First-principles data

Calculations on ordered Hf0.5Ti0.5Ge (Amm2) with DFT (LDA) (remark: doubtful: it includes the strain energy of another functional's geometry) yield an enthalpy of formation of -0.5 eV per atom.

Calculations on a neutral Ta vacancy in a sheet of TaS2 (36-atom cell, S-rich) with DFT-PBEsol (remark: doubtful) yield a ΔE_f of 0.8 eV.

With DFT (r2SCAN), we obtain for the (10-10) surface of MnNbC2 (P63/mmc) (9.8 Å film) (remark: doubtful) a density of electronic states g(E) within roughly 0.2 eV on either side of the Fermi level of 0.553 states/eV per atom.

With DFT (r2SCAN), we obtain for SnGeS3Se (C2/m) a unit cell dimension a of 12.53 Å, a unit cell dimension b of 7.134 Å and a cell parameter along the c axis of 7.392 Å.

Calculations on the (010) surface of Sb4S3Te3 (C2/m) (6.1 Å film) with DFT-PBEsol yield a conduction band minimum below the vacuum level of 4.5 eV.

With DFT (r2SCAN), we obtain for bromine-site sulfur in a sheet of nickelous bromide (1 out of 24) a net spin magnetisation per cell of 23 μB and a maximum site-projected spin moment of 1.536 μB.

With DFT-PBEsol, we obtain for PtSeTe (P3m1) a density of electronic states g(E) within roughly 0.4 eV on either side of the Fermi level of 0.327 states/eV per atom.

Calculations on the (100) facet of NbAsP (C2/m) (thickness t = 4.0 Å) with DFT-PBEsol yield a specific surface energy of 2.1 J/m2.

With LAK, we obtain for a neutral W-on-Mo antisite (site 1 of 2) in W2Mo3N5 (P-6m2) (40-atom cell, from the pure elements) (remark: doubtful: it includes the strain energy of another functional's geometry) a ΔE_f of 0.6 eV.

Calculations on neutral antisite gold on the indium sublattice (site 3 of 5) in Au4In7Sb (Amm2) (24-atom supercell) with vdW-DF-cx yield a density of electronic states g(E) within roughly 0.4 eV on either side of the Fermi level of 0.341 states/eV per atom.

With DFT (LDA), we obtain for the (11-20) facet of rhombohedral tetraaluminium tricarbide (thickness t = 6.6 Å) an ionisation energy of 5.0 eV.

Calculations on Ga2Al2P3As (Amm2) with DFT-PBE yield a unit cell dimension a of 3.937 Å, a unit cell dimension b of 7.871 Å and a cell parameter along the c axis of 11.11 Å.

With DFT (LDA), we obtain for a 2D form of Ga6SeS5 (remark: doubtful) a conduction band minimum below the vacuum level of 4.0 eV.

Calculations on theta-tantalum(III) nitride (P-6m2) with rSCAN yield a volume of 11 Å3/atom. In the lab, it shows a volume of 10.78 Å³/atom (diffraction).

Calculations on a neutral missing nitrogen atom in Ge2SiN4 (I-42d) (28-site supercell, all Δμ = 0 relative to the elemental phases) with DFT (r2SCAN) yield a ΔE_f of 3.7 eV.

Calculations on Mg2ZnCd5O8 (Pm) with DFT (r2SCAN) yield a density ρ of 5.725 g/cm3, an average nearest-neighbour interatomic distance of 2.057 Å, a unit cell dimension a of 6.026 Å, a unit cell dimension b of 3.416 Å, a cell parameter along the c axis of 11.47 Å and a lattice angle β of the conventional cell of 99.11 °.

With HSEsol, we obtain for the (100) facet of NaZnP (P4/nmm) (thickness t = 10.0 Å) an ionisation energy of 4.2 eV.

With RPBE, we obtain for Ge2N2O (Cmc2_1) a calculated band-gap energy of 2.8 eV.

Calculations on the (111) surface of PtIn2 (Fm-3m) (11.2 Å film) with DFT-PBE yield an average nearest-neighbour interatomic distance of 2.783 Å, a film thickness measured between the outermost atomic centers of 9.172 Å and a shortest interatomic distance of 2.780 Å.

With WC, we obtain for a (10-11) thin film of tellurium (thickness ~15 Å, Se replacing the outermost Te atoms) a work function of 5.6 eV.

With DFT (LDA), we obtain for the (010) surface of Si3Ge (Imm2) (12.9 Å film, hydrogen-capped) a calculated minimum direct energy gap of 0.657 eV.

With DFT-PBE, we obtain for a 2D form of iron dichloride (R-3m) (thickness of 2 layers) a calculated band-gap energy of 0.0 eV.

With r2SCAN+D3(BJ)-ATM, we obtain for a neutral O vacancy in Ca3GeO (Imma) (30-atom cell, from the pure elements) (remark: doubtful: it includes the strain energy of another functional's geometry) a ΔE_f of 7.4 eV.

Calculations on a neutral Si interstitial in Co2NiSi6 (I4/mmm) (45-atom cell, from the pure elements) with PBE+rVV10L (remark: doubtful: it includes the strain energy of another functional's geometry) yield a ΔE_f of 2.5 eV.